Computed values

crystal & space group & functional & heat of formation [eV per atom] & observed \\
\hline
Nd2Pd2O7 & Fd-3m & DFT (r2SCAN) & -2.02 & - \\
Ag2Au4In & I4/mmm & DFT (r2SCAN) & -0.05 & - \\
CaPd2InGa & P4/nmm & DFT (r2SCAN) & -0.73 & - \\
La3BeTiS7 & P63 & DFT (r2SCAN) & -2.08 & - \\
SrZn11Al & C2/m & DFT (r2SCAN) & -0.14 & - \\
ordered TaW2.5Mo2.5 & C2/m & DFT (r2SCAN) & -0.07 & - \\
Zr5Al3 & P6_3/mcm & DFT (r2SCAN) & -0.39 & Zr5Al3 (I4/mcm): formation enthalpy = -384 kJ/mol (Knudsen effusion) \\
Pd4Au5Zn2 & P2/m & DFT (r2SCAN) & -0.24 & - \\
BaSr14La & P4/mmm & DFT (r2SCAN) & 0.03 & - \\
AgZnNiF6 & C2/c & r2SCAN+U & -2.05 & - \\
CsAg2SbSe4 & I222 & r2SCAN+rVV10 & -0.44 & - \\
ZrNi4Al3 & R-3m & DFT (r2SCAN) & -0.59 & - \\
Y2MnPdC & P4/mmm & DFT (r2SCAN) & -0.55 & - \\
Rb2NaInCl6 & Fm-3m & r2SCAN+rVV10 & -1.99 & - \\
La3NiFeS7 & P6_3 & DFT (r2SCAN) & -1.78 & - \\
ordered Ba0.5Sr0.5Ga2O4 & P-31m & DFT (r2SCAN) & -2.45 & - \\
K2NaZnF6 & Fm-3m & DFT (r2SCAN) & -2.65 & - \\
MgAg3Ga6 & Cmc2_1 & DFT (r2SCAN) & 0.05 & - \\
ScMgNiRh & F-43m & DFT (r2SCAN) & -0.58 & - \\
K3SbO3 & P213 & DFT (r2SCAN) & -1.67 & - \\
Na3Ag3CuF8 & C2/m & DFT (r2SCAN) & -2.00 & - \\
RhZrTe2 & P2_1/c & r2SCAN+rVV10 & -0.80 & - \\
CeNiIn & P-62m & DFT (r2SCAN) & -0.48 & - \\
MnAuPaO6 & P4_2nm & r2SCAN+U & -2.02 & - \\
Na3PuV2Se6 & C2/m & DFT (r2SCAN) & -1.36 & - \\
ZrAl3 & Pmmn & DFT (r2SCAN) & -0.48 & ZrAl3 (I4/mmm): formation enthalpy = -206 kJ/mol (at 298 K, by solution calorimetry) \\
Sr3Ca7Ag4 & C2/m & DFT (r2SCAN) & -0.15 & - \\
Mg4Zr5 & I4/mmm & DFT (r2SCAN) & 0.05 & - \\
Nb4ZnGeC2 & P-6m2 & DFT (r2SCAN) & -0.50 & - \\
Rb2Y2PaTe6 & C2/m & r2SCAN+rVV10 & -1.48 & - \\
Pd8Bi & I4/mmm & DFT (r2SCAN) & -0.13 & - \\
CaNi2B & P6222 & DFT (r2SCAN) & -0.26 & - \\